DFT results

wurtzite zinc monoxide, uniaxially strained by +3% along [0001]
functional: DFT (PBEsol)
energy relative to the unstrained cell: 4.837 meV/atom
uniaxial stress, positive in tension: 4.733 GPa

Mg₇V (space group Fm3̄m)
functional: DFT (PBE)
remark: not the ground state
energy of formation: 0.17 eV/atom

nickel monosilicide (space group Pmmn), (001) in-plane biaxial strain of +1.2%
functional: DFT (PBE)
lattice constant a: 3.067 Å
lattice constant b: 3.318 Å
lattice constant c: 4.683 Å
density: 6.046 g/cm³
mean distance to the nearest neighbour: 2.341 Å
shortest distance from Ni to its first shell of neighbours: 2.341 Å
experimental value: NiSi (Pmmn): a = 3.027 Å (powder XRD, on the paper's own axes); unstrained NiSi (B31 (MnP type), Pnma): density = 5.86 g/cm³

ordered Cd₀.₅Zn₀.₅S (space group P6₃mc)
functional: DFT (PBEsol)
remark: doubtful
static permittivity: 9.5